First-principles data

## yttrium niobate (space group P2/c, no. 13), (001) face, film thickness 8.0 Å
GGA-PBE results
calculated smallest direct gap: 3.619 eV
measured: YNbO4 (C2/c): optical gap = 4.4 eV (at an unstated temperature, from Tauc plots of transmittance, on a single crystal)

## Ge₂N₂O (space group Cmc2₁, no. 36), (010) face, film thickness 8.7 Å
HSE06@PBE results
electron affinity: 4.39 eV

## dibarium nitride (space group R-3m, no. 166), (11-20) face, film thickness 9.9 Å
r2SCAN meta-GGA results
work function: 2.15 eV

## YScAlInN₄ (space group Pmm2, no. 25)
HSE06 hybrid DFT results
calculated band gap: 2.37 eV

## In₄Al₂N₄AsP (space group Cm, no. 8)
MS2 results
remark: doubtful: it includes the strain energy of another functional's geometry
energy of formation: -0.24 eV/atom

## ordered In₀.₅Ga₀.₅P (space group R3m, no. 160), Pb on the In site (site 1 of 2), 1 of 8 replaced
revTPSS results
remark: doubtful: it includes the strain energy of another functional's geometry
substitution energy: 1.65 eV

## SnSi3 (space group P3m1), Ga substituting for Sn, 1 in 9
DFT-LDA results
substitution energy: -0.29 eV

## Cs₂PbCdBr₅Cl (space group Pmmm, no. 47)
GGA-PBEsol results
hole mass (harmonic mean over directions): 0.181 m_e

## KNaPbN₂ (potassium sodium lead nitride) (space group P-4m2, no. 115)
r2SCAN meta-GGA results
density of states within about 0.4 eV of the Fermi level: 0.208 states/eV per atom

## gallium nitride, (10-10) face, film thickness 11.2 Å
optB88-vdW results
electron affinity: 4.36 eV
measured: electron affinity = 4.06 eV ((10-10) face, scanning tunnelling spectroscopy in vacuum)

## cubic perovskite cesium manganese fluoride, Al on the Mn site, 1 of 6 replaced
r2SCAN meta-GGA results
mean distance from the doped site to its 6 nearest neighbours: 1.834 Å
change in volume per atom: -0.152 %

## ordered AlP₀.₈As₀.₂ (space group I-4, no. 82)
HSE06@PBE results
calculated widest gap near the Fermi level: 2.271 eV
calculated gap between filled and empty levels: 2.271 eV

## matlockite-type BaFI (space group P4/nmm, no. 129), (100) face, film thickness 6.9 Å
GGA-PBEsol results
ionization energy: 4.83 eV

## ferroelectric LiNbO3 (space group R3c), (11-20) surface, 5.1 Å film
HSE06@PBE results
calculated smallest direct gap: 5.528 eV
measured: bulk LiNbO3 (R3c): smallest direct gap = 4.12 eV (optical absorption)

## cubic strontium fluoride (space group Fm-3m, no. 225), (110) face, film thickness 14.3 Å
HSE06 hybrid DFT results
electron affinity: 0.91 eV

## PdNiGeSi (space group Pmc21), (010) surface, 5.9 Å film
GGA-PBE results
work function: 4.17 eV

## bcc iron, (111) face, film thickness 8.9 Å
AM05 results
net moment: 2.34 μB/atom

## Mg2CdZnTe4 (space group P1), neutral Mg-on-Zn antisite (site 2 of 2), 32-atom cell, from the pure elements
GGA-PBEsol results
remark: doubtful: it includes the strain energy of another functional's geometry
defect formation energy: -1.06 eV

## wurtzite GaAs (space group P63mc), (10-10) surface, 13.8 Å film
HSE06@PBE results
ionization energy: 5.20 eV
measured: GaAs (F-43m): ionisation energy = 5.4 eV

## ordered Si₀.₅Ge₀.₅ (space group Pmma, no. 51), (001) face, hydrogen-terminated film, 22.2 Å thick
DFT-LDA results
ionization energy: 4.62 eV

## LuGaO₃ (lutetium gallium oxide) (space group C2/m, no. 12)
r2SCAN meta-GGA results
volume: 12.9 Å³/atom

## WMo3 (space group Cmmm), (010) surface, 8.9 Å film
GGA-PBEsol results
remark: doubtful: it includes the strain energy of another functional's geometry
surface energy: 3.28 J/m2

## SrBiSbO₆ (space group P312, no. 149), (11-20) face, film thickness 8.2 Å
PBE+D3(BJ) results
electron affinity: 5.85 eV

## CuGaSSe (space group P3m1)
BLYP results
density of states within about 0.4 eV of the Fermi level: 0.256 states/eV per atom

## monteponite (cadmium oxide), (001) face, film thickness 7.1 Å
GGA-PBE results
density of states within about 0.2 eV of the Fermi level: 0.059 states/eV per atom

## ordered Hf₀.₆Zr₀.₄N (space group R-3m, no. 166), neutral Zr-site vacancy, simulation box of 30 atoms
GGA-PBEsol results
density of states within about 0.4 eV of the Fermi level: 0.260 states/eV per atom

## ScGaO₃ (scandium gallium oxide) (space group C2/m, no. 12)
GGA-PBEsol results
lattice constant a: 12.80 Å
lattice constant b: 3.165 Å
lattice constant c: 5.941 Å
β of the conventional cell: 102.3 °

## Ti₂Ga intermetallic (space group P6₃/mmc, no. 194), (10-10) face, film thickness 3.9 Å
GGA-PBEsol results
work function: 4.02 eV

## Na₂VBiO₆ (sodium vanadium bismuth oxide) (space group R3, no. 146)
PET-MAD-S 1.6 (machine-learned potential) results
bulk modulus: 78 GPa

## IrPd₃ intermetallic (space group P-3m1, no. 164), (10-10) face, film thickness 9.4 Å
GGA-PBEsol results
work function: 5.39 eV

## MgS₂ (magnesium sulfide) (space group R-3m, no. 166), (11-20) face, film thickness 21.9 Å
GGA-PBEsol results
remark: doubtful: it includes the strain energy of another functional's geometry
surface energy: 0.65 J/m2

## alpha-germanium monosulfide, two-dimensional crystal, 3 ML
rev-vdW-DF2 results
cleavage energy: 0.49 J/m2